First-principles data

Calculations on a freestanding sheet of GeSb2Se2Te2 with rVV10 yield a lattice constant a of 4.176 Å, a mean distance to the nearest neighbour of 2.908 Å and a height between the outermost atoms of 11.02 Å.

As measured, HfO2 (phase not stated) has a density of 10.2 g/cm³. With r²SCAN, we obtain for HfO2 in P4_2/nmc a lattice constant a of 3.577 Å, a lattice constant c of 5.202 Å, a density of 10.50 g/cm³, a mean distance to the nearest neighbour of 2.059 Å, a shortest distance from O to its first shell of neighbours of 2.059 Å and a longest distance from O to its first shell of neighbours of 2.059 Å.

Experimentally, VFe2Sn (Fm-3m) has a = 5.959 Å (diffraction). Calculations on Heusler VFe2Sn with PBEsol (remark: not the ground state) yield a lattice constant a of 5.901 Å, a density of 9.094 g/cm³ and a mean distance to the nearest neighbour of 2.555 Å.

With PBEsol, we obtain for Ru3Co in Imm2 (under uniaxial strain of +1.5% in the [010] direction) a lattice constant a of 2.653 Å, a lattice constant b of 8.441 Å, a lattice constant c of 4.532 Å, a density of 11.85 g/cm³, a mean distance to the nearest neighbour of 2.583 Å and a shortest distance from Co to its first shell of neighbours of 2.580 Å.

Calculations on Mn3Co4 in R-3m (biaxial ε_∥ = -2%, (0001) plane) with LDA yield a lattice constant a of 2.345 Å, a lattice constant c of 41.74 Å, a density of 10.04 g/cm³, a mean distance to the nearest neighbour of 2.345 Å, a shortest distance from Co to its first shell of neighbours of 2.345 Å and a longest distance from Co to its first shell of neighbours of 2.434 Å.

Calculations on YSc3InN5 in Cm (-0.5% biaxial strain in the (010) plane) with PBEsol yield a lattice constant a of 10.72 Å, a lattice constant b of 3.264 Å, a lattice constant c of 7.890 Å, a density of 5.646 g/cm³, a mean distance to the nearest neighbour of 2.238 Å and a shortest distance from In to its first shell of neighbours of 2.249 Å.

Calculations on MgCaO2 in R-3m with PBEsol yield a lattice constant a of 3.184 Å, a lattice constant c of 15.62 Å, a density of 3.500 g/cm³, a mean distance to the nearest neighbour of 2.219 Å, a shortest distance from O to its first shell of neighbours of 2.183 Å and a longest distance from O to its first shell of neighbours of 2.327 Å.

With PBEsol, we obtain for AuBiSe2 in P3m1 a lattice constant a of 4.315 Å, a lattice constant c of 7.110 Å, a density of 8.167 g/cm³ and a mean distance to the nearest neighbour of 2.697 Å.

With PBEsol, we obtain for Co4B3 in C2/c (-0.5% uniaxial strain along [100]) a lattice constant a of 6.210 Å, a lattice constant b of 4.855 Å, a lattice constant c of 7.573 Å, a density of 7.935 g/cm³, a mean distance to the nearest neighbour of 1.946 Å and a shortest distance from Co to its first shell of neighbours of 1.979 Å.

Calculations on BeZnSeTe in P3m1 (biaxial ε_∥ = -0.75%, (0001) plane) with PBE yield a lattice constant a of 3.992 Å, a lattice constant c of 6.635 Å, a density of 5.095 g/cm³, a mean distance to the nearest neighbour of 2.353 Å, a shortest distance from Be to its first shell of neighbours of 2.242 Å and a longest distance from Be to its first shell of neighbours of 2.454 Å.

With PBEsol, we obtain for SrSc2HfO6 in Imm2 a lattice constant a of 5.753 Å, a lattice constant b of 7.933 Å, a lattice constant c of 5.477 Å, a density of 6.006 g/cm³, a mean distance to the nearest neighbour of 2.062 Å and a shortest distance from Hf to its first shell of neighbours of 2.012 Å.

With PBEsol, we obtain for CrNbN2 in P4/mmm a lattice constant a of 3.027 Å, a lattice constant c of 4.219 Å, a density of 7.428 g/cm³, a mean distance to the nearest neighbour of 2.110 Å, a shortest distance from N to its first shell of neighbours of 2.110 Å and a longest distance from N to its first shell of neighbours of 2.140 Å.